Simulation summary

hybrid DFT (HSE06) predicts that the (11-20) surface of ScGaN2 in P3m1 (6.8 Å film) has an electron affinity χ of 2.1 eV.
DFT (PBEsol) gives a neutral germanium-site vacancy (V(Ge)) in a sheet of GeS (32-site supercell) an electron affinity χ of 4.9 eV.
PBE+D3 gives the Ga5P4As (11-20) surface in R3m (7.8 Å thick film) an electron affinity χ of 4.0 eV.
Measurements on InSe (layered, R3m) find an electron affinity of 4.45 eV (few layers). LAK gives a sheet of monoclinic InSe (2 ML) an electron affinity χ of 3.6 eV.
revPBE+D3(BJ) predicts that a sheet of CaH2O2 in P-3m1 (1 layer) has an electron affinity χ of 1.1 eV.
HSEsol predicts that the AlCu2InO4 (11-20) surface in P-3m1 (4.7 Å thick film) has an electron affinity χ of 3.8 eV.
PW91 gives the ZnP2 (001) surface in P41212 (18.4 Å thick film) an electron affinity χ of 3.6 eV.
HSE06@PBE gives a sheet of InTe in P-6m2 (2 ML) an electron affinity χ of 3.8 eV.